Computed values

## SrCuS2O6 (P-1)
r2SCAN results
net magnetic moment: 0.00 μB/atom

## ZnMnN2 (P1)
r2SCAN results
net magnetic moment: 0.00 μB/atom

## Au3SbSe4 (C2/c)
r2SCAN+rVV10 results
net magnetic moment: 0.00 μB/atom

## Sr5C2Te (Cm)
r2SCAN results
net magnetic moment: 0.00 μB/atom

## InGaS (P2_1/c)
r2SCAN+rVV10 results
net magnetic moment: 0.00 μB/atom

## Os2Si3 (osmium sesquisilicide) (P-4c2)
r2SCAN results
net magnetic moment: 0.00 μB/atom

## AlSiTe3 (P-31m)
r2SCAN results
net magnetic moment: 0.00 μB/atom

## CrRh3O6 (R-3m)
r2SCAN+U results
net magnetic moment: 0.00 μB/atom

## Pb2TiO3 (Cm)
r2SCAN+U+rVV10 results
net magnetic moment: 0.00 μB/atom

## Cs2TlMnCl6 (Fm-3m)
r2SCAN+rVV10 results
remark: the magnetic order is undecided
net magnetic moment: 0.00 μB/atom

## MgIn2SnO6 (Pcca)
r2SCAN+rVV10 results
net magnetic moment: 0.00 μB/atom

## GdCu3O3 (R-3c)
r2SCAN results
net magnetic moment: 0.00 μB/atom

## BiMnF6 (P2_1/c)
r2SCAN+U+rVV10 results
remark: the magnetic order is undecided
net magnetic moment: 0.00 μB/atom

## W4Cr (R-3m)
r2SCAN results
net magnetic moment: 0.00 μB/atom

## YInW2N6 (Pbca)
r2SCAN results
net magnetic moment: 0.00 μB/atom

## V5Ru2Pt3 (P4/mmm)
r2SCAN results
remark: the magnetic order is undecided
net magnetic moment: 0.04 μB/atom

## C15 YFe2 (Fd-3m)
r2SCAN results
net magnetic moment: 1.23 μB/atom
experiment: saturation moment per atom = 0.967 μB (cubic, magnetization)

## Cr2Co3H6 (C2/m)
r2SCAN results
net magnetic moment: 0.00 μB/atom

## YRhSb (P6_3mc)
r2SCAN results
net magnetic moment: 0.00 μB/atom

## BaLaO2 (R-3m)
r2SCAN results
remark: the magnetic order is undecided
net magnetic moment: 0.01 μB/atom

## Li7Mn4Te8 (P3m1)
r2SCAN results
remark: the magnetic order is undecided
net magnetic moment: 1.00 μB/atom

## quaternary Heusler MnFeCoSi
r2SCAN results
net magnetic moment: 1.00 μB/atom
experiment: saturation moment per atom = 0.8825 μB (single crystal, 50 K, magnetometry)

## V2MoO7 (Cc)
r2SCAN+U+rVV10 results
net magnetic moment: 0.20 μB/atom

## NaLaRu4As4 (P4mm)
r2SCAN results
net magnetic moment: 0.00 μB/atom

## MgAl3GeN5 (R3m)
r2SCAN results
net magnetic moment: 0.00 μB/atom

## Hf2Ti2C3 (C2/m)
r2SCAN results
net magnetic moment: 0.00 μB/atom

## Cu5InSe4 (P3m1)
r2SCAN+rVV10 results
net magnetic moment: 0.00 μB/atom

## Mn3O2S (C2/m)
r2SCAN results
net magnetic moment: 0.00 μB/atom

## Zr2VFe3 (P6_3/mmc)
PBEsol results
net magnetic moment: 0.00 μB/atom

## SrGa2GeN4 (P31)
r2SCAN results
net magnetic moment: 0.00 μB/atom

## Al2O3 (alumina) (I4/m)
r2SCAN results
net magnetic moment: 0.00 μB/atom

## MnAuNbS4 (P3m1)
r2SCAN+rVV10 results
net magnetic moment: 0.00 μB/atom